First-principles data

Within PBE+D3(BJ), ScTaCl8 (P2) (-1% biaxial strain in the (001) plane) (remark: without LO-TO splitting) is found to have a maximum zone-center phonon frequency (no LO-TO splitting) of 407 1/cm.
Within r²SCAN+D3(BJ)-ATM, rhombohedral zinc chloride (No. 166) (remark: without LO-TO splitting) is found to have a maximum zone-center phonon frequency (no LO-TO splitting) of 262 1/cm.
InGaPSb (Pmm2) (-1% biaxial strain in the (001) plane) was studied in DFT (PBEsol) (remark: without LO-TO splitting), where its maximum zone-center phonon frequency (no LO-TO splitting) equals 305 1/cm.
Within PET-MAD-S 1.6 (machine-learned potential), hexagonal C2 N3 Nb4 V1 (No. 187) (remark: without LO-TO splitting) is found to have a maximum zone-center phonon frequency (no LO-TO splitting) of 710 1/cm.
Within PET-OMAD-S (machine-learned potential), rhombohedral C1 Si3 (No. 160) (-2% [0001] uniaxial strain) (remark: without LO-TO splitting) is found to have a maximum zone-center phonon frequency (no LO-TO splitting) of 744 1/cm.
hexagonal Cl3 Fe2 N3 Sc2 (No. 187) was studied in SevenNet-l3i5 (machine-learned potential) (remark: not the ground state; without LO-TO splitting), where its maximum zone-center phonon frequency (no LO-TO splitting) equals 606 1/cm.
Within DFT (PBEsol), hexagonal Li1 Na3 S4 (No. 187) (remark: without LO-TO splitting) is found to have a maximum zone-center phonon frequency (no LO-TO splitting) of 467 1/cm.
Within PET-OMat-S (machine-learned potential), tetragonal Be1 Co3 O4 (No. 121) (remark: not the ground state; without LO-TO splitting) is found to have a maximum zone-center phonon frequency (no LO-TO splitting) of 646 1/cm.
hexagonal Ge1 Si1 (No. 187) ((10$\bar{1}$0) in-plane biaxial strain of +2.4%, no out-of-plane cell relaxation) was studied in DFT (PBE) (remark: without LO-TO splitting), where its maximum zone-center phonon frequency (no LO-TO splitting) equals 450 1/cm. Experimentally, Si0.5Ge0.5 (diamond-type random alloy, Fd-3m) has a highest zone-centre phonon of 490 cm⁻¹ (film, 300 K, Raman scattering).
Within MACE-MPA-0 (machine-learned potential), rhombohedral Li1 O2 P1 (No. 166) (remark: without LO-TO splitting) is found to have a maximum zone-center phonon frequency (no LO-TO splitting) of 496 1/cm.
Within PET-MAD-S 1.6 (machine-learned potential), In2O (Pn-3m) (remark: without LO-TO splitting) is found to have a maximum zone-center phonon frequency (no LO-TO splitting) of 374 1/cm.
Within DFT (PBE), Cu3Au-type La$_{3}$In ((110) in-plane biaxial strain of +2%, no out-of-plane cell relaxation) (remark: without LO-TO splitting) is found to have a maximum zone-center phonon frequency (no LO-TO splitting) of 99 1/cm.